DFT results

Crystal; Space group; Case; lab value; Theory; Result
TlBi3O4Br2; P4/mmm; -; -; r2SCAN+rVV10; "density 8.59 g/cm³; energy above competing phases 0 meV/atom; cohesive energy 3.71 eV/atom"
β′-Mg7Nd; No. 59; -; -; DFT-PBE; bulk modulus 37 GPa
YNiMn2O6; Pc; -; -; DFT-r2SCAN; volume 10.2 Å³ per atom
orthorhombic C3Cu2N3Ni; No. 36; -; -; DFT-r2SCAN; calculated band gap 0.66 eV
L10 GaTi; No. 123; -; -; DFT-r2SCAN; spin polarisation of the current, negative for the minority spin 0.0 %
triclinic CoLa2Sn4; No. 2; no spin; -; DFT-r2SCAN; "density 7.37 g/cm³; cohesive energy 4.26 eV/atom; states at Fermi level 0.603 per eV per atom"
Pb2MnFeO6; I4mm; -; -; r2SCAN+rVV10; "largest atomic moment 3.35 μB; magnetisation 0.70 T; size of the spin polarisation at Fermi level 88 %; lead of parallel spins over the best other order 7 meV per magnetic atom"
fergusonite LuO4Ta; No. 15; -; LuO4Ta (P2/c): volume = 11.92 Å³/atom (diffraction); DFT-r2SCAN; volume 11.9 Å³ per atom
tetragonal FeIr; No. 141; -; -; DFT-r2SCAN; "density 15.57 g/cm³; energy above competing phases 104 meV/atom; cohesive energy 5.99 eV/atom; states at Fermi level 0.69 per eV per atom"
orthorhombic CuGaTe4Zn2; No. 31; -; -; r2SCAN+rVV10; net magnetic moment 0.00 μB per atom
Ti5Ga3; I4/mcm; compare: elements; Ti5Ga3 (P63/mcm): volume = 16.55 Å³/atom (diffraction); DFT-PBE; "volume in PBE 16.39 Å³ per atom; formation energy in PBE -0.426 eV per atom; largest moment on an atom in PBE 0.44 μB"
tetragonal BrF4K2Tl; No. 123; -; -; DFT-HSE06; calculated least direct gap 1.26 eV